PET-OMAD-S (machine-learned potential) run on Zr2Nb4Mo2Si3Ge (space group C2) finished: frequency of the lowest Γ-point optical mode (negative values denote imaginary frequencies) = 83.87 cm^-1
PBEsol+DMFT run on PdTe2 (space group P-3m1), +3% biaxial strain in the (10-10) plane finished: calculated electronic band gap = 0.00 eV; vs observed: unstrained PdTe2 (C6, P-3m1): band gap 0 eV (a metal, no gap)
r²SCAN+rVV10 run on BiTl2FeO6 (space group R3, #146) (remark: not the ground state) finished: V/N = 13.6 A^3/atom
DFT (LDA) run on Mn3Si (space group Fm-3m) (remark: doubtful: the cell isn't fully relaxed) finished: net magnetization = 0.36 μB per atom
DFT (r2SCAN) run on Ba3SiSe (space group Imma, #74) finished: reciprocal of the direction-averaged inverse hole effective mass = 1.072 m0, GH = 8.99 GPa, Young's modulus E in the Hill approximation = 24.10 GPa, Hill-averaged Poisson ratio = 0.341, longitudinal wave velocity of the polycrystalline aggregate = 3.066 km s⁻¹
TPSS run on BaAlBO3F2 (space group P6_3/m, #176), at 12 GPa finished: calculated minimum direct band gap = 7.376 eV; vs observed: BaAlBO3F2 (P-62c) at ambient pressure: optical gap 7.52 eV (UV absorption edge)
DFT (PBEsol) run on Ta3W2Nb3 (space group Imm2, #44), at 12 GPa finished: calculated electronic band gap = 0.00 eV
DFT (r2SCAN) run on In3S4 (space group Cmmm, #65) finished: V/N = 22.7 A^3/atom; vs observed: In3S4 (Fd-3m): volume 22.02 Å³/atom (diffraction)
hybrid DFT (HSE06) run on Cd3Be2SSe4 (space group R3m, #160) finished: calculated minimum direct band gap = 1.893 eV
hybrid DFT (HSE06) run on Hf3Ge2 (space group P4/mbm, #127), at 5 GPa finished: calculated electronic band gap = 0.00 eV; vs observed: Hf3Ge2 (P4/mbm) at ambient pressure: band gap 0 eV (metallic, no gap)
r²SCAN+rVV10 run on SnSTe (space group Pm), Pm order with 63% unlike pairs finished: V/N = 28.2 A^3/atom
hybrid DFT (HSE06) run on Pd5AuSn3 (space group P6_3/mcm, #193) finished: calculated electronic band gap = 0.00 eV
DFT (PBEsol) run on Ti2MnRh2NiGa2 (space group P-4m2, #115) finished: C33 = 278.4 GPa, C44 = 111.8 GPa, Hill-averaged Poisson ratio = 0.321, longitudinal wave velocity of the polycrystalline aggregate = 6.048 km s⁻¹, shear sound speed (polycrystalline) = 3.108 km s⁻¹, elastic-constant Debye temperature TD = 440.2 K
r²SCAN+D3(BJ) run on C4H6N4O3S2 (space group P-1, #2), at 6 GPa finished: unit-cell parameter a = 4.941 Å, b lattice parameter = 8.251 Å, unit-cell parameter c = 8.548 Å, theoretical density = 2.258 g cm⁻³, average nearest-neighbor distance = 1.223 Å, shortest O–neighbor distance in the first coordination shell = 1.234 Å; vs observed: C4H6N4O3S2 (P-1): a = 5.282, b = 8.929, c = 9.352 Å (single crystal, 100 K, single-crystal X-ray diffraction, on the paper's own axes)
DFT (r2SCAN) run on Li4CuBr5 (space group R3m, #160), +1% uniaxial strain along [11-20] finished: electron effective mass = 0.38 m0
MACE-MPA-0 (machine-learned potential) run on PbTi2RuO6 (space group Fm-3m, #225), at 8 GPa finished: V/N = 11.7 A^3/atom
hybrid DFT (HSE06) run on UPt2In (space group I4/mmm), +1% biaxial strain in the (001) plane finished: calculated electronic band gap = 0.00 eV
DFT (r2SCAN) run on In2Ga5PSb6 (space group R3m, #160), +2.4% uniaxial strain along [0001] finished: unit-cell parameter a = 4.337 Å, unit-cell parameter c = 76.80 Å, theoretical density = 5.334 g cm⁻³, average nearest-neighbor distance = 2.646 Å, shortest In–neighbor distance in the first coordination shell = 2.765 Å, longest In bond length in the first coordination shell = 2.863 Å
rev-vdW-DF2 run on Sb2S7 (space group P-1, #2), -1% biaxial strain in the (001) plane finished: V/N = 25.4 A^3/atom
DFT (LDA) run on YFeGa (space group P4/nmm, #129), +2% biaxial strain in the (110) plane finished: R at 589 nm = 43.53 %, index of refraction at 589 nm = 2.682, k (589 nm) = 2.333, index of refraction at 193 nm = 1.918, k (193 nm) = 1.499
EAM (force field) run on Co2PdPtFe8 (space group C2/m, #12) finished: frequency of the lowest Γ-point optical mode (negative values denote imaginary frequencies) = 73.37 cm^-1
DFT (r2SCAN) run on Ge4Sn4S2Te5Se (space group P2/m, #10) finished: unit-cell parameter a = 7.305 Å, b lattice parameter = 4.225 Å, unit-cell parameter c = 14.09 Å, theoretical density = 5.992 g cm⁻³, average nearest-neighbor distance = 2.929 Å, ∠(a, c) of the conventional cell = 99.83 deg
SG4 run on BaNa2SiS3Se (space group P1) finished: V/N = 23.9 A^3/atom
DFT (PBEsol) run on MoIr3 (space group P63/mmc), -0.5% biaxial strain in the (0001) plane finished: calculated electronic band gap = 0.00 eV